ZrWN2 (P-6), Ti substituting for Zr (6-fold site), 11.1% Ti / DFT-PBE / lattice constant a: 5.272 Å / lattice constant c: 5.849 Å / mean distance from the doped site to its 6 nearest neighbours: 2.187 Å / change in volume per atom: -1.180 %
orthorhombic ordered Si$_{0.5}$Ge$_{0.5}$ (Imm2), neutral interstitial hydrogen (H$_\text{i}$), 32-atom cell, Ge-rich / DFT (LDA) (remark: doubtful: it includes the strain energy of another functional's geometry) / formation energy: 0.84 eV
rhombohedral ScIn$_{6}$GaO$_{12}$ (R3) / DFT-PBE (remark: doubtful: it includes the strain energy of another functional's geometry) / formation energy: -1.79 eV/atom
LiCrAsBr (P3m1) / PBE+U (remark: doubtful: the moment doesn't fit the electron count, so bands are partly filled on this k-mesh) / largest spin moment on one atom: 3.622 μB
MgCu2 (Fd-3m), Li substituting for Cu, 1 in 16 / DFT-PBE / lattice constant a: 7.064 Å / mean distance from the doped site to its 6 nearest neighbours: 2.495 Å / change in volume per atom: 0.611 %
monoclinic ordered Hf$_{0.5}$Zr$_{0.5}$Se$_{2}$ (C2/m), sheet, 2 layers / HSEsol / calculated smallest direct gap: 0.923 eV
monoclinic BiSb$_{3}$S$_{3}$Te$_{3}$ (Cm) / PBE+D3(BJ) / formation energy: -0.19 eV/atom
Sr2ZrTiO6 (I4/m), neutral Zr-on-Sr antisite, 40-atom cell, from the pure elements / r2SCAN+D3(BJ)-ATM (remark: doubtful: it includes the strain energy of another functional's geometry) / formation energy: 2.67 eV
hexagonal ordered KBeAs$_{0.5}$P$_{0.5}$(11-20) (P-6m2), 7.6 Å film / PBE+D3(BJ) / electron affinity: 2.15 eV
tetragonal VCoB$_{2}$(100) (I-4m2), 4.4 Å film / DFT-r2SCAN / density of states within about 0.2 eV of the Fermi level: 0.779 states/eV per atom
rock-salt lead(II) sulfide / DFT-PBEsol / formation energy: -0.55 eV/atom [measured: formation enthalpy -100.4 kJ/mol (298 K)]
orthorhombic CrGe$_{2}$S$_{3}$ (Immm) / DFT-PBEsol / formation energy: -0.29 eV/atom
orthorhombic HfTaNb$_{2}$N$_{4}$ (Pmm2), neutral niobium-on-hafnium antisite (Nb$_\text{Hf}$), 32-atom cell / DFT (LDA) / mean outward shift of the defect site's first shell of neighbours: -0.014 Å / largest shift of a host atom: 0.017 Å
MgPbI4 (P-3m1), neutral I vacancy (next to 3 Pb), 24-atom cell, from the pure elements / MACE-MPA-0 (machine-learned potential) (remark: doubtful: it includes the strain energy of another functional's geometry) / formation energy: 1.54 eV
rhombohedral ordered Cd$_{0.2}$Zn$_{0.8}$S (R3m) / PET-OMAD-S+D3(BJ) (machine-learned potential) / bulk modulus: 77 GPa
TiAlO3 (R3c) / DFT-PBEsol / volume: 9.5 Å³/atom
rhombohedral SrZrO$_{2}$ (R3m) / DFT-PBE / electron effective mass: 1.08 m_e
β-iron monoboride(001), 5.9 Å film / DFT-r2SCAN / magnetic moment: 1.09 μB/atom
tetragonal Ru$_{2}$IrNi$_{2}$Al$_{5}$(110) (P4mm), 6.3 Å film / DFT-PBE (remark: doubtful: it includes the strain energy of another functional's geometry) / surface energy: 1.93 J/m2
pyrite-type zinc disulfide / DFT-PBE / lattice constant a: 5.997 Å / density: 3.988 g/cm³ / mean distance to the nearest neighbour: 2.234 Å / shortest distance between two atoms: 2.080 Å [measured: a = 5.954 Å (pyrite, synthesized under high pressure)]
rhombohedral gadolinium aluminate (GdAlO$_{3}$) (R-3c) / DFT-PBE / volume: 10.6 Å³/atom [measured: GdAlO3 (Pnma): volume 10.38 Å³/atom (295 K, diffraction)]
orthorhombic NbMo(010) (Cmmm), 11.5 Å film / SevenNet-0 (machine-learned potential) / surface energy: 2.37 J/m2
monoclinic ordered Mg$_{0.5}$Zn$_{0.5}$O (Cm) / DFT-PBEsol / shortest distance between two atoms: 1.962 Å
hexagonal MnCoGe (P6$_{3}$/mmc) / DFT-PBEsol / lattice constant a: 4.023 Å / lattice constant c: 5.028 Å / density: 8.787 g/cm³ / mean distance to the nearest neighbour: 2.387 Å / shortest distance between two atoms: 2.323 Å [measured: a = 4.067, c = 5.284 Å (neutron diffraction)]
tungsten sulfoselenide (WSeS), sheet / HSE06@PBE (remark: doubtful) / ionization potential: 5.63 eV
monoclinic ordered W$_{0.5}$Mo$_{0.5}$Te$_{1.25}$S$_{0.25}$Se$_{0.5}$ (Cm), antimony-on-tellurium substitution (Sb$_\text{Te}$) (site 4 of 5), 1 in 10 / DFT-PBE (remark: doubtful) / net spin moment of the cell: 0.123 μB / largest spin moment on one atom: 0.030 μB
Mo$_{3}$Se$_{5}$S, sheet / DFT-PBEsol (remark: doubtful: it includes the strain energy of another functional's geometry) / energy of mixing from MoSe2 and MoS2 as such sheets: -0.468 meV/atom
2H-molybdenum ditelluride, neutral interstitial hydrogen (H$_\text{i}$), 24-atom cell, Te-rich / rVV10 / formation energy: 0.64 eV
A15 Mo$_{3}$Ge, tin-on-germanium substitution (Sn$_\text{Ge}$), 1 in 8 / DFT-r2SCAN / lattice constant a: 4.961 Å / mean distance from the doped site to its 12 nearest neighbours: 2.827 Å / change in volume per atom: 1.289 %
monoclinic ScIn$_{3}$O$_{6}$ (Cm) / DFT-r2SCAN (remark: doubtful) / hole mass (harmonic mean over directions): 2.071 m_e
orthorhombic In$_{2}$AlAs$_{3}$ (Imm2) / HSE06@PBE / calculated band gap: 1.07 eV
rhombohedral ordered SnS$_{0.5}$Se$_{0.5}$(11-20) (R-3m), 4.2 Å film / DFT-PBE / calculated smallest direct gap: 1.522 eV